Calculated properties

1. N₂SiZn in R3m, no. 160: GLLB-SC computed minimum direct energy gap 1.728 eV
2. monoclinic ZrO2 in P21/c, (001) surface, 8.0 Å film: PBEsol (remark: doubtful: it includes the strain energy of another functional's geometry) surface energy per unit area 1.42 J/m^2; vs experimental value: ZrO2 (monoclinic, P21/c): mean surface energy = 3.4 J/m² (surface enthalpy, anhydrous surface, averaged over facets, calorimetry on nanoparticles)
3. (010) orthorhombic Cd₂O₄Sn surface, 14.9 Å film: PBE CBM depth below vacuum 5.28 eV
4. (112̄0) C₂CrTi surface in R3̄m, no. 166, 5.9 Å film: PET-OMAD-S (machine-learned potential) surface energy per unit area 2.94 J/m^2
5. Ge₂N₈SiSn₃ in Pm, no. 6, aluminum at the tin position (site 2 of 3), 1 in 6: revPBE (remark: doubtful: the moment doesn't fit the electron count, so bands are partly filled on this k-mesh) total spin moment m_s of the cell 0.755 μB, highest spin magnetic moment among all atomic sites 0.189 μB
6. PtS₂SeTeTi, 2D form: PBEsol (remark: doubtful) near-Fermi-level density of states (DOS, window half-width ≈ 0.4 eV) 0.245 states/eV per atom
7. NaAgClBr in R3m, (11-20) surface, 6.1 Å film: HSE06@PBE computed electronic band gap 3.87 eV
8. MoSe₈W₃ in P6̄m2, no. 187, neutral selenium vacancy defect (site 1 of 4), 36-atom cell: PBE+D3(BJ) average outward displacement of the defect's nearest neighbors -0.077 Å, maximum change in position of a host atom 0.087 Å
9. Sb2Se3 in Pnma: PBE+D3(BJ) V/N 26.4 A^3/atom; vs experimental value: volume = 27.09 Å³/atom (diffraction)
10. Fe2CoPd in Cmcm: EAM (force field) bulk elastic modulus 180 GPa
11. GaInP₂ in P3m1, no. 156: PBE computed electronic band gap 0.49 eV; vs experimental value: Ga0.5In0.5P (alloy, F-43m): band gap = 1.9 eV (298 K, direct, random alloy (disordered Ga/In))
12. Ba₂Cl₂FH in P4̄m2, no. 115: PET-MAD-S 1.6 (machine-learned potential) ΔH_mix relative to BaFCl (P4/nmm) and BaHCl (P4/nmm) -3.195 meV/atom
13. HfN₆Zr₅ in C2/m, no. 12, carbon at the nitrogen position (next to 6 Zr), 8.33% C: PBEsol near-Fermi-level density of states (DOS, window half-width ≈ 0.4 eV) 0.310 states/eV per atom
14. WRu3 in P63/mmc, (0001) surface, 6.5 Å film: PBEsol surface energy per unit area 2.93 J/m^2
15. C₂NbTa in P6̄, no. 174, nitrogen at the carbon position (next to 3 Nb and 2 Ta), 16.7% N: r2SCAN (remark: doubtful: the cell's symmetry or starting geometry may have kept it from a lower structure) a-axis lattice constant 5.330 Å, length of lattice vector c 5.944 Å, average distance from the impurity site to the 5 nearest atoms 2.168 Å, relative change in volume per atom -0.853 %
16. TaW2CN2 in Amm2: PBE near-Fermi-level density of states (DOS, window half-width ≈ 0.2 eV) 0.333 states/eV per atom, Hill-averaged shear modulus G_H 234.0 GPa, VRH-averaged elastic modulus E 578.5 GPa, Poisson's ratio (Voigt–Reuss–Hill average) 0.236, longitudinal wave speed c_L in a polycrystal 6.644 km/s, transverse wave speed c_T in a polycrystalline solid 3.905 km/s